Calculated properties

- orthorhombic calcium magnesium silicide (Pnma), (001) plane strained biaxially by -2.25%: PBEsol unit cell dimension a 7.224 Å, b-axis lattice constant 4.307 Å, lattice parameter c 8.350 Å, theoretical density 2.364 g/cm3, average nearest-neighbour interatomic distance 2.814 Å, d_min(Ca–first shell) 3.038 Å [expt.: CaMgSi (Pnma): a = 7.441, b = 4.41, c = 8.292 Å (100 K, diffraction, on the paper's own axes)]
- orthorhombic silicon disulfide (Ibam): PBE+D3(BJ) unit cell dimension a 5.392 Å, b-axis lattice constant 9.544 Å, lattice parameter c 5.520 Å, theoretical density 2.156 g/cm3, average nearest-neighbour interatomic distance 2.140 Å, shortest Si–X distance (X any atom) 2.140 Å [expt.: a = 5.564 Å (structure determination, on the paper's own axes), density = 2020 kg/m³ (298 K)]
- monoclinic ZrTi7N8 (P2/m), +1.2% [001] uniaxial strain: PBEsol unit cell dimension a 5.197 Å, b-axis lattice constant 2.995 Å, lattice parameter c 10.10 Å, theoretical density 5.774 g/cm3, average nearest-neighbour interatomic distance 2.103 Å, d_min(N–first shell) 2.072 Å
- Ag2PbAsI (P3m1), +1.5% biaxial strain in the (0001) plane: PBEsol unit cell dimension a 4.484 Å, lattice parameter c 7.780 Å, theoretical density 7.657 g/cm3, average nearest-neighbour interatomic distance 2.722 Å, d_min(I–first shell) 2.950 Å, largest I–ligand distance in the first coordination shell 3.582 Å
- NdFeSi (P4/nmm), -3% biaxial strain in the (001) plane: PBE unit cell dimension a 3.946 Å, lattice parameter c 7.090 Å, theoretical density 6.864 g/cm3, average nearest-neighbour interatomic distance 2.524 Å, d_min(Nd–first shell) 2.981 Å, largest Nd–ligand distance in the first coordination shell 3.409 Å [expt.: unstrained NdFeSi (PbFCl type, P4/nmm): a = 4.057, c = 6.893 Å]
- hexagonal Sc4CrB3 (P6_3/mmc): PBE unit cell dimension a 3.268 Å, lattice parameter c 28.94 Å
- orthorhombic Cd3PSb (Pmm2), (001) plane strained biaxially by +1%: PBEsol unit cell dimension a 4.336 Å, b-axis lattice constant 4.593 Å, lattice parameter c 6.637 Å, theoretical density 6.156 g/cm3, average nearest-neighbour interatomic distance 2.718 Å, d_min(Cd–first shell) 2.655 Å
- spinel iron thioindate, magnetic ordering: ferromagnetic: PBEsol unit cell dimension a 10.50 Å, theoretical density 4.748 g/cm3, average nearest-neighbour interatomic distance 2.378 Å [expt.: FeIn2S4 (indite, Fd-3m): density = 4.59 g/cm³ (given as specific gravity); FeIn2S4 (spinel, Fd-3m): a = 10.62 Å (298 K)]